At the r2SCAN+D3(BJ) level, a free-standing 2D crystal of Sb$_4$Se$_3$Te$_3$ (Cm) (2L) (remark: doubtful) shows a conduction band minimum below the vacuum level of 4.7 eV.

According to HSE06, a sheet of MoS2 has a conduction band minimum below the vacuum level of 4.2 eV.

According to LDA, the (10-10) surface of wurtzite GaN (P63mc) (5.6 Å film) has a conduction band minimum below the vacuum level of 4.3 eV. Experimentally, it has an electron affinity of 4.06 eV ((10-10) face, scanning tunnelling spectroscopy in vacuum).

According to LDA, a (11$\bar{2}$0) slab of AlBN$_2$ (≈7-Å-thick layer, film plane {110} in the underlying cubic frame, outermost Al exchanged for Sb) has a conduction band minimum below the vacuum level of 3.1 eV.

According to HSE06@PBE, the (100) surface of Cd$_3$STe$_2$ (I$\bar{4}$m2) (film thickness 9.1 Å) has a conduction band minimum below the vacuum level of 4.0 eV.

According to PBEsol, the (010) surface of hafnium titanate (HfTiO$_4$) (Pc) (film thickness 4.9 Å) has a conduction band minimum below the vacuum level of 4.3 eV.

At the LDA level, the (001) surface of Cs$_3$HF$_2$ (Immm) (film thickness 6.4 Å) shows a conduction band minimum below the vacuum level of 0.6 eV.

According to HSE06, the (010) surface of In3PAsSb (Cm) (4.4 Å film) has a conduction band minimum below the vacuum level of 3.3 eV.